formula & space group & system & method & remark & result & lab value \\
\hline
PbCO2Cl & C2/m & (110) surface, 8.3 Å film & BLYP & - & ionization potential (IP) 6.5 eV & - \\
(0 0 1) PdAsS surface & P2$_{1}$3, #198 & 5.9-Å-thick slab & r2SCAN+SOC & - & mean density of states in a window of roughly ±0.2 eV centred on E$_{F}$ 0.423 states/eV per atom & - \\
RuCo$_{2}$Al$_{3}$ & P4/mmm, #123 & neutral ruthenium vacancy (VRu), 24-atom simulation cell & DFT-r2SCAN & - & mean radial displacement of the defect's first coordination shell (positive outward) -0.026 angstrom; maximum host-atom displacement 0.028 angstrom & - \\
Ti5WRu6 & Immm & - & PET-OMat-S (machine-learned potential) & - & bulk elastic modulus 218 GPa & - \\
(0 0 1) TaGe surface & P2$_{1}$3, #198 & 5.1-Å-thick slab & DFT-HSE06 & - & calculated electronic band gap 0.0 eV & - \\
ullmannite-type IrSbSe & P213 & (001) surface, 6.2 Å film & DFT-HSE06 & - & ionization potential (IP) 5.2 eV & - \\
BaAg3Sb2 & C2/m & (110) surface, 13.2 Å film & MACE-MPA-0 (machine-learned potential) & - & surface energy σ 0.5 J m-2 & - \\
La$_{2}$MoO$_{6}$ & I4$_{1}$/acd, #142 & copper dopant on a molybdenum site (CuMo), substituted fraction x = 1/4 & PBEsol+DMFT & - & maximum long-time d-shell magnetic moment in the paramagnetic phase 0.015 μB; largest equal-time local magnetic moment of any d shell 0.684 μB & - \\
(0 1 0) RuIrCo$_{4}$ surface & Amm2, #38 & 7.8-Å-thick slab & DFT-HSE06 & doubtful: it includes the strain energy of another functional's geometry & surface energy σ 2.0 J m-2 & - \\
CoPt$_{3}$ & Pm$\bar{3}$m, #221 & titanium dopant on a cobalt site (TiCo), 11.1% Ti-doped & HISS & - & mean density of states in a window of roughly ±0.4 eV centred on E$_{F}$ 0.446 states/eV per atom; spin polarisation in the vicinity of the Fermi level -2.50 %; net spin magnetic moment per cell 30.17 μB; largest on-site spin moment 2.571 μB & - \\
(1 1 0) Sc$_{3}$CP surface & Cmcm, #63 & 10.0-Å-thick slab & optPBE-vdW & - & calculated electronic band gap 0.0 eV & - \\
Ti2InS & R3m & (11-20) surface, 8.4 Å film & DFT-HSE06 & doubtful: it includes the strain energy of another functional's geometry & surface energy σ 1.3 J m-2 & - \\
Hf$_{3}$Cu$_{2}$Al$_{7}$ & R$\bar{3}$m, #166 & - & DFT-r2SCAN & - & mean density of states in a window of roughly ±0.4 eV centred on E$_{F}$ 0.332 states/eV per atom & - \\
Sc$_{7}$Te & Cmcm, #63 & selenium dopant on a tellurium site (SeTe), substituted fraction x = 1/4 & DFT-r2SCAN & - & substitution energy E$_{sub}$ -0.8 eV & - \\
(0 1 0) SrCa$_{5}$S$_{6}$ surface & C2/m, #12 & 12.1-Å-thick slab & vdW-DF3-opt1 & - & CBM depth below vacuum 2.7 eV & - \\
ZrPd$_{6}$Au$_{2}$ & C2/m, #12 & neutral zirconium vacancy (VZr), 36-atom host supercell, chemical potentials taken from the elemental phases & PET-MAD-S 1.6 (machine-learned potential) & - & E$_{f}$ 4.3 eV & - \\
ordered Ge$_{0.2}$Si$_{0.8}$ & I$\bar{4}$m2, #119 & - & DFT-PBEsol & - & calculated width of the largest electronic gap close to E$_{F}$ 0.396 eV; calculated E$_{LUMO}$ − E$_{HOMO}$ 0.396 eV & Ge0.2Si0.8 (alloy, amorphous): optical gap 1.62 eV (film, hydrogenated (a-Si1-xGex:H), glow discharge) \\
CaAl2O4 & P21/m & Ti substituting for Al (site 2 of 2), 1 in 16 & TASK & - & net spin magnetic moment per cell 1 μB; largest on-site spin moment 0.811 μB & - \\
(1 0 0) Pt$_{4}$Ag surface & C2/m, #12 & 12.2-Å-thick slab & PET-OMat-S (machine-learned potential) & - & surface energy σ 1.7 J m-2 & - \\
(11$\bar{2}$0) NaCrSe$_{2}$ surface & R3m, #160 & 3.7-Å-thick slab & DFT-r2SCAN & - & magnetic moment 0.8 μ_B/atom & - \\
Pd$_{4}$AuIn & C2/m, #12 & - & SevenNet-l3i5 (machine-learned potential) & - & average volume per atom 17 Å³/atom & - \\
ordered PtS$_{0.75}$Se$_{1.25}$ & - & two-dimensional crystal & GAM & doubtful & ionization potential (IP) 5.7 eV & - \\
SrY$_{2}$O$_{4}$ & Cmcm, #63 & - & DFT-HSE06 & - & calculated width of the largest electronic gap close to E$_{F}$ 4.733 eV; calculated E$_{LUMO}$ − E$_{HOMO}$ 4.733 eV & SrY2O4 (Pnma): band gap 6.1 eV (vacuum-ultraviolet reflectance) \\
BaMg5Al2 & Immm & Si substituting for Al, 1 in 16 & PET-OMAD-S (machine-learned potential) & - & substitution energy E$_{sub}$ -0.5 eV & - \\